Calculated properties

AlB2-type MnB2 in P6/mmm, (11-22) surface by r2SCAN => surface energy 1.9 J/m²
zinc rhodium oxide spinel, (111) facet by r2SCAN+rVV10 => surface energy 2.0 J/m²
cubic MnCo₃ in Fm3̄m, #225 by r2SCAN => largest atomic moment 3.36 μB, magnetisation 2.30 T, size of the spin polarisation at Fermi level 55 %, lead of parallel spins over the best other order 218 meV per magnetic atom [experiment: Co0.75Mn0.25 (alloy, Fm-3m): ordered moment 0.6 μB (for Co, average moment), saturation moment per atom 0.5 μB (magnetisation)]
monoclinic Ni₂V₄O₉ in Cc, #9 by r2SCAN+U+rVV10 => volume 10 Å³ per atom
monoclinic Li₂Ta₃N₅ in C2/m, #12 by r2SCAN => volume 10 Å³ per atom
tetragonal MnIr₄ in I4/m, #87 by PBEsol => net magnetic moment 0.0 μB per atom
orthorhombic PtCrO₄ in Cmmm, #65 by r2SCAN+U => shear modulus 100 GPa, Young's modulus 263 GPa
Cu6Mn9O20 in Cm by r2SCAN+U+rVV10 => density 5.45 g/cm³, energy above competing phases 28 meV/atom, states at Fermi level 0.15 per eV per atom
Zr₂PbC MAX phase by r2SCAN => density 8.93 g/cm³, energy above competing phases -37 meV/atom, cohesive energy 6.25 eV/atom, states at Fermi level 0.41 per eV per atom [experiment: density 9.2 g/cm³ (M2AX (211 MAX phase), theoretical density from lattice parameters)]
Cs2MgH4 in I4/mmm by r2SCAN => net magnetic moment 0.0 μB per atom
rhombohedral CdAl₄As₄Se in R3m, #160 by r2SCAN+rVV10 => shear modulus 36 GPa, Young's modulus 93 GPa
hexagonal YbPdIn in P6̄2m, #189 by r2SCAN => volume 22 Å³ per atom
tetragonal Li₂CaSiO₄ (lithium calcium silicate) in I4̄2m, #121, (101) facet by r2SCAN => surface energy 1.2 J/m²
B20 RuGe in P2₁3, #198 by PBEsol => density 10.24 g/cm³, energy above competing phases 11 meV/atom
Ba4Hf3O10 in I4/mmm by G0W0 with the Bethe-Salpeter equation (from r2SCAN) (remark: estimated for the indirect exciton, with the direct one at 5.44 eV) => calculated optical gap by G0W0 and the Bethe-Salpeter equation 5.32 eV
monoclinic ZnBe₂Te₃ in Cc, #9 by r2SCAN+rVV10 => formation energy -0.5 eV per atom
orthorhombic HfTi₃N in Pmn2₁, #31 by r2SCAN => bulk modulus 143 GPa
monoclinic CaSO₄·2H₂O in C2/c, #15, (021) facet by r2SCAN+rVV10 => surface energy 0.4 J/m² [experiment: CaSO4(H2O)2 (selenite, C2/c): surface energy 0.358 J/m² (in air, lamellar cleavage plane)]
huntite-type lanthanum iron borate by r2SCAN+U => calculated band gap 2.6 eV
Ti2TaMo2 in R-3m by r2SCAN => bulk modulus 184 GPa
CuAlSeS in Pmm2 by AFQMC on cohesion (against r2SCAN+rVV10) => correction by AFQMC to the cohesive energy -0.14 eV per atom
orthorhombic ZrIrAs in Pnma, #62 by r2SCAN => bulk modulus 207 GPa
Ba2LuNbO6 in Fm-3m by r2SCAN => formation energy -3.4 eV per atom
AlB2-type BaGa₂, (101̄2) facet by r2SCAN+rVV10 => work function 2.5 eV